Calculated properties

HSE06 run on LaNa2BiS4 (P2/m) finished: calculated lowest direct bandgap = 2.879 eV
PBEsol0 run on CsLiZnS2 (I-4m2) finished: calculated lowest direct bandgap = 4.482 eV
r2SCAN run on Hf₂Ca₃S₇ (I4/mmm, No. 139) finished: calculated lowest direct bandgap = 1.207 eV
rSCAN run on Ag₃AsSe₃ (R3c, No. 161), in the Ag₃AsS₃ lattice finished: calculated lowest direct bandgap = 0.794 eV
rVV10 run on Al₃InSTe₅ (Cm, No. 8) finished: calculated lowest direct bandgap = 0.837 eV
HSE06 run on BaSbH (P1, No. 1) finished: calculated lowest direct bandgap = 1.046 eV
DD-r²SCANH run on TaLi₃O₄ (Pmn2₁, No. 31), P = 7.5 GPa finished: calculated lowest direct bandgap = 7.001 eV [observed: TaLi3O4 (alloy, Fm-3m) at ambient pressure: smallest direct gap = 4.95 eV (diffuse reflectance)]
HSE06 run on MgLi₂SiS₄ (I4̄, No. 82), under biaxial strain of +1% in the (001) plane finished: calculated lowest direct bandgap = 4.689 eV, energy relative to the unstrained structure = 0.485 meV/atom, average of the two in-plane principal stresses (tension taken as positive) = 0.406 GPa
SG4 run on TiCdN₂ (Pna2₁, No. 33), in the ZnTiN₂ lattice finished: calculated lowest direct bandgap = 2.859 eV
M08-HX run on Zn₅MgSTe₃Se₂ (Pm, No. 6) finished: calculated lowest direct bandgap = 4.263 eV
HISS run on Kr (Fm3̄m, No. 225), P = 4 GPa finished: calculated lowest direct bandgap = 9.630 eV, direction-averaged hole mass m_h (harmonic mean) = 1.129 m₀ [observed: Kr (solid, Fm-3m) at ambient pressure: band gap = 11.7 eV (20 K, optical absorption)]
LDA run on Ag₄Y₄Se₃STe₄ (Pm, No. 6), [001]–[010] shear strain: +5.4% finished: calculated lowest direct bandgap = 1.345 eV
mBJ run on Ga₃Ca₃Si₂SbO₁₄ (P321, No. 150) finished: calculated lowest direct bandgap = 5.807 eV
HSE06 run on SnCaO₃ (P4/mbm, No. 127) finished: calculated lowest direct bandgap = 4.191 eV, median energy of optical transitions = 10.86 eV
LDA run on Sn3Mg2Se2Te3 (Immm) finished: calculated lowest direct bandgap = 0.506 eV
LDA run on C₂HCl₅ (Pnma, No. 62), P = 1 GPa finished: calculated lowest direct bandgap = 4.536 eV
r²SCAN+D4 run on C₆H₆Al₂F₂O₄ (P1̄, No. 2) finished: calculated lowest direct bandgap = 3.813 eV
HSE06 run on Cu₂GeS₃ (Imm2, No. 44), under biaxial strain of +1.5% in the (100) plane (remark: doubtful) finished: calculated lowest direct bandgap = 0.752 eV [observed: unstrained Cu2GeS3 (Cc): band gap = 1.59 eV (exciton photoluminescence)]
GW (G₀W₀@r²SCAN) run on Ca2LaNbO6 (C2/m), on the lattice of Sr2LaNbO6 finished: calculated lowest direct bandgap = 4.739 eV
HISS run on C₂H₆S₂ (P2₁2₁2₁, No. 19) finished: calculated lowest direct bandgap = 6.032 eV, direction-averaged hole mass m_h (harmonic mean) = 3.271 m₀
HLE17 run on B5P2AsSb2 (Imm2) finished: calculated lowest direct bandgap = 1.125 eV
HSE06+D3 run on SnF₄ (C2/c, No. 15) finished: calculated lowest direct bandgap = 4.854 eV
HSE06 run on Hg₂Pb₃S₅ (R3m, No. 160) finished: calculated lowest direct bandgap = 1.268 eV
HSE06 run on alpha-TaBiO₄ finished: calculated lowest direct bandgap = 4.463 eV, median energy of optical transitions = 7.500 eV [observed: TaBiO4 (P-1): band gap = 2.77 eV (powder, UV-visible diffuse reflectance)]